Calculated properties

| crystal | symmetry | system | functional | remark | mean atomic volume [Å^3/atom] | measured |
|---|---|---|---|---|---|---|
| CsCl-type RhMn | - | +1.6% biaxial strain parallel to (110) | CHGNet 0.3.0 (machine-learned potential) | - | 14.2 | unstrained RhMn (Pm-3m): volume = 14.20 Å³/atom (diffraction) |
| KSiO2H | No. 63 | - | PBEsol | doubtful | 24.7 | - |
| Nb2Mg3O8 | No. 166 | - | SevenNet-l3i5 (machine-learned potential) | - | 12.4 | - |
| VAgBeO4 | No. 82 | - | r²SCAN | - | 12.9 | - |